DFT results

ordered TiGa0.5Al0.5 [#65] (-0.75% axial strain in the [010] direction) was studied in DFT-PBE, where its softest optical mode frequency at q = 0 (negative if unstable) equals 119.0 cm^-1.

ordered Al0.5Ga0.5As [#1] was studied in DFT-PBEsol, where its atomic volume equals 23.0 Å^3/atom.

CdSSeZn [#160] was studied in DFT-PBEsol, where its atomic volume equals 23.4 Å^3/atom.

CuGaAsCl [I212121] (-0.8% biaxial strain in the (100) plane) was studied in hybrid DFT (HSE06), where its calculated minimum vertical band gap equals 1.413 eV.

SnSi3O8 [P-4m2] was studied in DFT (r2SCAN), where its average electron effective mass equals 0.75 m_0.

C2TaW [#12] (biaxially strained by -0.75% in the (001) plane) was studied in MACE-MPA-0 (machine-learned potential), where its atomic volume equals 10.8 Å^3/atom.

Co2Cu2Ru [#139] was studied in DFT-PBEsol, where its net spin moment equals 0.62 μ_B/atom.

β-N4Si3 [#176] (biaxially strained by -1.5% in the (0001) plane) was studied in PBE+D3, where its atomic volume equals 10.3 Å^3/atom. When unstrained N4Si3 (P63/m) is measured, the volume is 10.39 Å³/atom (200 K, diffraction).

Bi2O9Pb4 [#164] was studied in SCAN, where its near-Fermi-level density of states (DOS, window half-width ≈ 0.4 eV) equals 0.120 states/eV per atom.

Within SevenNet-l3i5 (machine-learned potential), AgAs2Mn2Pd [#115] (remark: not the ground state) is found to have a softest optical mode frequency at q = 0 (negative if unstable) of 34.51 cm^-1.

Within HSE06@PBE, Tl2Ga2SSe3 [P3m1] (remark: doubtful: the step to a band edge, which was taken from another method's bands, may not hold here) is found to have a calculated minimum vertical band gap of 0.333 eV.

Ba2LaO6Sb [#148] was studied in vdW-DF-C09, where its atomic volume equals 16.2 Å^3/atom.